Calculated properties

| Formula | Space group | System | Method | Remark | Result | experiment |
|---|---|---|---|---|---|---|
| PbSrZr2O6 | Fm-3m, cubic | - | r²SCAN | - | V/N 14 Å3/atom | - |
| Pt3Ga7 | Im-3m | - | LDA | - | calculated band gap 0.0 eV | - |
| KBiO2 | C2/c, monoclinic | - | HSE06@PBE | - | calculated smallest valence-to-conduction band gap at the same k-point 2.888 eV | - |
| WTaSe2Te2 | P3m1, trigonal | under 2 GPa | optB88-vdW | - | V/N 24 Å3/atom | - |
| Hf3ZrTiN5 | Imm2, orthorhombic | - | PET-OMAD-S (machine-learned potential) | - | bulk elastic modulus 246 GPa | - |
| ZrTi3O8 | C222 | +2.4% biaxial strain in the (010) plane | GFN1-xTB (tight binding) | doubtful | average electron effective mass 1.35 m0 | - |
| NiAgCu2 | P4mm, tetragonal | - | SevenNet-0 (machine-learned potential) | - | bulk elastic modulus 138 GPa | - |
| ZnSiN2 (zinc silicon nitride) | R3m, rhombohedral | - | PBE+D3(BJ) | - | directionally averaged hole effective mass (harmonic mean) 0.570 m0; Hill-averaged shear modulus GH 91.85 GPa; Hill-averaged Young's modulus 235.5 GPa; second-order elastic constant C11 327.1 GPa; second-order elastic constant C12 115.9 GPa | - |
| YScSi | I4/mmm, tetragonal | - | PET-OMat-S (machine-learned potential) | without LO-TO splitting | highest Γ-point phonon frequency 265 cm-1 | - |
| FeCo3 | Pmmm, orthorhombic | - | GGA-PBEsol | - | E_f 0.0 eV/atom | - |
| LaAgBiSb | P4/nmm, tetragonal | - | GGA-PBE | - | lowest zone-center optical phonon frequency (negative if imaginary) 41.79 cm-1 | - |
| rock salt lanthanum monotelluride | - | - | PET-MAD-S 1.6 (machine-learned potential) | - | V/N 34 Å3/atom | volume = 33.11 Å³/atom (diffraction) |
| Ti5Si3 | P63/mcm | - | GGA-PBE | - | E_f -0.8 eV/atom | formation enthalpy = -579.5 kJ/mol (hexagonal, 298 K) |
| InNaO | P4/mmm | - | revPBE | - | V/N 18 Å3/atom | - |
| Ti2VWSi8 | C222, orthorhombic | -1% isotropic strain within the (001) plane | r²SCAN | - | calculated band gap 0.0 eV | - |
| L21 VFe2Al | - | uniaxially strained by -3% along [001] | LDA | - | lowest zone-center optical phonon frequency (negative if imaginary) 249.3 cm-1 | - |